Simulation summary

Formula  Space group  Case  Functional  Remark  Result  measured
SrCu3InTe4  Ama2  -  DFT (PBEsol)  -  average electron effective mass 0.50 mₑ  -
CuH2OCl  No. 51  -  r2SCAN meta-GGA  -  formation energy -0.8 eV atom⁻¹  -
titanium cobalt silicide (Ti3Co2Si3)  No. 63  +2.4% strain applied along the [010] axis  r2SCAN meta-GGA  -  lattice constant a 3.629 Å; cell parameter along the b axis 9.854 Å; c lattice constant 12.14 Å; theoretical density 5.291 g cm⁻³; mean NN distance 2.357 Å; shortest Co–X distance (X in the first shell) 2.206 Å  -
ZrPdCuIn  F-43m  on the lattice of TiPdCuIn  LDA (VWN)  -  N(E) within ~0.2 eV of EF 0.366 states/eV per atom; Fermi-surface average of vF 4.726 10⁵ m/s  -
InB6Sb7  No. 146  -  SevenNet-0+D3(BJ) (machine-learned potential)  -  elastic constant C44 26.49 GPa; Poisson's ratio from the Hill-averaged bulk and shear moduli 0.375; Vickers hardness predicted by an empirical model 4.287 GPa; polycrystalline longitudinal sound velocity 4.745 km s⁻¹; speed of sound (shear waves, polycrystal) 2.122 km s⁻¹; Debye temperature from elastic wave velocities 265.2 K  -
KNaSr2Cl6  R3  -2.4% biaxial strain in the (10-10) plane, other dimensions held  HSE06 hybrid DFT  doubtful  directionally averaged hole effective mass (harmonic mean) 1.570 mₑ  -
hafnium titanium boride (HfTi2B4)  No. 71  -  DFT (PBEsol)  -  bulk modulus B0 235 GPa  -
niobium trisulfide (NbS3)  No. 63  -  DFT-LDA  doubtful: it includes the strain energy of another functional's geometry  formation energy -1.0 eV atom⁻¹  -
indium gallium aluminum arsenide (In2GaAl2As5)  No. 119  keeping the In2GaAl2Sb5 lattice  HSE06 hybrid DFT  -  theoretical band-gap energy 0.0 eV  -
Ba3InO4F  No. 140  -  SevenNet-l3i5 (machine-learned potential)  -  elastic constant C44 16.20 GPa; Poisson's ratio from the Hill-averaged bulk and shear moduli 0.345; polycrystalline longitudinal sound velocity 4.084 km s⁻¹; speed of sound (shear waves, polycrystal) 1.986 km s⁻¹; Debye temperature from elastic wave velocities 248.9 K  -
C2HgN2  No. 122  -  rev-vdW-DF2  doubtful: it relaxed to a cell whose proportions differ from the given one's by over 8%  directionally averaged hole effective mass (harmonic mean) 2.030 mₑ  -
intermetallic ScAuIn5  No. 123  -1% strain applied along the [001] axis  PET-OMAD-S (machine-learned potential)  -  strain energy per atom 0.190 meV atom⁻¹; uniaxial normal stress (compression negative) -0.267 GPa  -
intermetallic PdIn  No. 221  -  r2SCAN meta-GGA  -  formation energy -0.6 eV atom⁻¹  formation enthalpy -122.8 kJ/mol (powder, 320 K, liquid-tin solution calorimetry)
Na2O  Fd-3m  -2% biaxial strain in the (111) plane  r²SCAN0  -  theoretical band-gap energy 3.1 eV  -
In2Ga2Bi2AsSb  No. 5  -  r2SCAN meta-GGA  -  N(E) within ~0.2 eV of EF 0.033 states/eV per atom  -
intermetallic Zr2CoNiPb2  No. 115  -  r2SCAN meta-GGA  -  formation energy -0.4 eV atom⁻¹  -